DFT results

With SevenNet-0 (machine-learned potential), we obtain for EuNb₂O₆ (space group No. 123) ([001] axis strained uniaxially by -1%) an E_strain of 1.283 meV/atom and a σ_uniaxial (tensile > 0) of -2.940 GPa. Calculations on SrNi3Tl3 (space group Pmmn) with DFT (PBE) yield a cell length a of 4.217 Å, a b of 7.858 Å and a lattice parameter c of 8.807 Å. Calculations on Ge₅N₈Si (space group No. 6) (P = 10 GPa) with DFT (PBE) (remark: doubtful) yield a mh* (harmonic average over directions) of 6.413 m₀. Calculations on alpha-gallia ([1-100] axis strained uniaxially by +1.5%) with PBEsol+D3 yield a calculated band gap of 2.61 eV. In the lab, unstrained Ga2O3 (α, corundum, R-3c) shows a band gap of 5.1 eV. With DFT (PBE), we obtain for Hf₃O₈Zr (space group No. 25) (+2.4% biaxial (100) strain at constant perpendicular cell length) (remark: doubtful) a mh* (harmonic average over directions) of 1.361 m₀. With DFT (r2SCAN), we obtain for O₂PbSn (space group No. 129) (+1.6% equibiaxial strain in (001)) a calculated band gap of 1.12 eV. With EAM (force field), we obtain for L12 Au₃Ni ([110] axis strained uniaxially by +3%) an E_strain of 4.167 meV/atom and a σ_uniaxial (tensile > 0) of 2.649 GPa. Calculations on HfGe2Si3N8 (space group C2) with DFT (r2SCAN) yield a volume per atom of 10.9 Å3/atom. With DFT (PBEsol), we obtain for Mg₂O₆TiZr (space group No. 123) (remark: doubtful) a mh* (harmonic average over directions) of 1.632 m₀. Calculations on Ba₂O₉SrTi₃ (space group No. 6) (+2.4% equibiaxial strain in (001)) with DFT (r2SCAN) yield a cell length a of 4.091 Å, a b of 4.051 Å, a mass density of 5.554 g/cc, a mean NN distance of 2.084 Å and a d_min(Ba–first shell) of 2.796 Å. Calculations on Se₈TaW (space group No. 89) with DFT (PBE) yield a formation enthalpy of -0.34 eV atom⁻¹. With DFT (PBE), we obtain for cubic lanthanum aluminum oxide (space group No. 221) ([001] axis strained uniaxially by +2%) a volume per atom of 11.2 Å3/atom. In the lab, unstrained LaAlO3 (Pm-3m) shows a volume of 11.08 Å³/atom (diffraction). Calculations on MgSe₂Zn (space group No. 186) with DFT (r2SCAN) yield a calculated band gap of 2.25 eV. With PET-OMat-S (machine-learned potential), we obtain for Ba₂BiO₆Ta (space group No. 148) ([0001] axis strained uniaxially by +1%) a volume per atom of 16.3 Å3/atom. With PET-MAD-S 1.6 (machine-learned potential), we obtain for C₅GeSi₄ (space group No. 160) a volume per atom of 10.7 Å3/atom. Calculations on copper thiogallate (space group No. 123) (using the CuGaSe₂ cell parameters) with DFT (PBE) yield an electronic density of states near the Fermi level (within about 0.2 eV) of 0.466 states/eV per atom and a mean Fermi velocity ⟨vF⟩ of 6.184 10⁵ m/s. With DFT (PBEsol), we obtain for Fe₄Sb₂Zr₃ (space group No. 189) (uniaxial ε_[11-20] = +4.5%, ε⊥ = 0) a calculated band gap of 0.00 eV. With DFT (PBE), we obtain for CsCrP2Se7 (space group C2) (at 1 GPa) a highest spin moment of any atom of 2.829 Bohr magnetons. With DFT (PBE), we obtain for Cd₄SSe₃ (space group No. 6) a calculated band gap of 0.58 eV. With GFN1-xTB (tight binding), we obtain for Ti3VWC5 (space group R3m) an incompressibility of 273 GPa. With MACE-MPA-0 (machine-learned potential), we obtain for NaCl-type tin(II) selenide (remark: doubtful: it includes the strain energy of another functional's geometry) an energy difference ΔE with respect to the Pnma phase of 4.39 meV/atom. With DFT (PBE), we obtain for MoN₃TaW (space group No. 146) (+0.75% equibiaxial strain in (0001)) a volume per atom of 10.6 Å3/atom. With DFT (PBE), we obtain for an isolated sheet of molybdic oxide (strained -1.2% along both in-plane axes) an ionisation energy of 8.42 eV. Calculations on BiNa₂NbO₆ (space group No. 148) (P = 2 GPa) with DFT (r2SCAN) yield a mh* (harmonic average over directions) of 3.865 m₀. With PBE+U, we obtain for Co₂MgMn₂O₈ (space group No. 44) a total magnetic moment per atom of 0.46 μ_B/atom. With DFT (PBEsol), we obtain for AlCo₂Ir (space group No. 71) a volume per atom of 12.1 Å3/atom. With DFT (PBEsol), we obtain for CGe₅Si₂ (space group No. 156) ([11-20] axis strained uniaxially by +1.5%) (remark: doubtful) an electronic density of states near the Fermi level (within about 0.2 eV) of 0.069 states/eV per atom. With TPSS, we obtain for Ge₂Si₃ (space group No. 12) (remark: doubtful: it includes the strain energy of another functional's geometry) a formation enthalpy of 0.01 eV atom⁻¹. With DFT (r2SCAN), we obtain for CaO₉Ru₃Sr₂ (space group No. 123) a formation enthalpy of -2.00 eV atom⁻¹. With DFT (PBEsol), we obtain for PtSiTi (space group No. 216) a calculated Eg (direct) of 1.725 eV. With rigid-ion Morse (force field), we obtain for ilmenite-type manganese metastannate ([1-100] axis strained uniaxially by -0.75%) an E_strain of 0.435 meV/atom and a σ_uniaxial (tensile > 0) of -1.530 GPa. Calculations on CuGaF4 (space group R-3m) with DFT (PBE) yield a highest spin moment of any atom of 0.083 Bohr magnetons.